C20H12F2N4O4 (space group Cc) by MVS (remark: doubtful: the cells may differ in a second way, such as a distortion that only some of them made, so their differences needn't come from the stated change) -> electron effective mass 5.54 m0
Co3Ni4 (space group R3) by GGA-PBEsol -> V/N 10.4 Å³ per atom
C4Cl3CoO4Ge (space group R3), P = 0.5 GPa by r2SCAN+D3(BJ) -> lowest zone-center optical phonon frequency (negative if imaginary) 61.42 1/cm
ZnSiSbAs (space group I212121) by PET-MAD-S 1.6 (machine-learned potential) (remark: without LO-TO splitting) -> ω_max(Γ) 359 1/cm
HfTa4MoSi4 (space group P4/m) by LDA+SOC -> mean density of states in a window of roughly ±0.2 eV centred on E_F 0.607 states/eV per atom
NbAuAl (space group P63/mmc) by r²SCAN -> mean density of states in a window of roughly ±0.2 eV centred on E_F 0.600 states/eV per atom, VRH shear modulus G 74.24 GPa, E_Hill 194.5 GPa, C11 282.3 GPa, C12 146.5 GPa, C13 110.6 GPa
Li8SnGeO8 (space group Amm2) by r²SCAN -> orientationally averaged effective hole mass (harmonic average) 1.568 m0
Rh3Ni3Ru2Al8 (space group P4/mmm) by PET-OMat-S (machine-learned potential) -> lowest zone-center optical phonon frequency (negative if imaginary) 98.91 1/cm
Ga2AlPAs2 (space group P3m1) by GFN1-xTB (tight binding) -> VRH shear modulus G 32.34 GPa, E_Hill 82.46 GPa, C11 111.1 GPa, C12 40.29 GPa, C13 32.79 GPa, C33 115.5 GPa
AgBC4N4 (space group P-43m), (001) in-plane biaxial strain of +1.6% by r2SCAN+rVV10 -> strong-absorption onset (α = 10 μm⁻¹) 4.672 eV, reflectance (589 nm) 6.146 %, n(589 nm) 1.659, extinction coefficient at 589 nm 0.000, n(193 nm) 1.621, extinction coefficient at 193 nm 0.007
Ga4TeSe3 (space group R3m) by r2SCAN+D3(BJ) -> E_f -0.60 eV atom⁻¹
FeCoAl (space group I4mm), in the unit cell of FeCoGa by r²SCAN -> net magnetization 1.39 μB per atom
PH3 (space group Ama2) by vdW-DF3-opt2 -> V/N 13.5 Å³ per atom
Sr2Pd2Ag (space group Immm) by HISS -> mean density of states in a window of roughly ±0.2 eV centred on E_F 0.262 states/eV per atom
Al2PSb (space group I-42d), uniaxial strain ∥ [100]: -0.8% by GGA-PBEsol -> orientationally averaged effective hole mass (harmonic average) 0.313 m0, strain energy 0.335 meV/atom, longitudinal stress in uniaxial tension (+) or compression (−) -0.523 GPa
Al3P2As (space group C2/c) by LDA (remark: doubtful: it includes the strain energy of another functional's geometry) -> E_f -0.35 eV atom⁻¹
Cd3Hg2SSe4 (space group R3m), uniaxial strain ∥ [0001]: -1% by MS-PBEl -> strain energy 0.665 meV/atom, longitudinal stress in uniaxial tension (+) or compression (−) -0.626 GPa
Ca4MgTe5 (space group R-3m), P = 6 GPa by HSE -> calculated minimum direct energy gap 3.021 eV
wurtzite CdS, (10-10) in-plane biaxial strain of +1% by MACE-MPA-0 (machine-learned potential) -> V/N 26.5 Å³ per atom; vs experiment: unstrained CdS (P63mc): volume 25.12 Å³/atom (diffraction)
Ni2Mo (space group P63/mmc) by SevenNet-0 (machine-learned potential) (remark: without LO-TO splitting) -> ω_max(Γ) 402 1/cm
AuCu3 (space group P4/nmm) by GGA-PBEsol (remark: without LO-TO splitting) -> ω_max(Γ) 245 1/cm
Zn2TiSe4 (space group I-42m) by SevenNet-0 (machine-learned potential) (remark: without LO-TO splitting) -> ω_max(Γ) 309 1/cm
TaMoNiGa5 (space group Pmm2) by SevenNet-l3i5 (machine-learned potential) -> E_f -0.20 eV atom⁻¹
Zn6Hg2S6TeSe (space group Imm2), (001) in-plane biaxial strain of -1.6% by HSE -> lattice parameter along the a axis 7.878 Å, unit-cell parameter b 7.900 Å, c-axis length 11.59 Å, D_calc 5.489 g/cm^3, mean nearest-neighbor separation 2.389 Å, minimum first-shell distance around Te 2.583 Å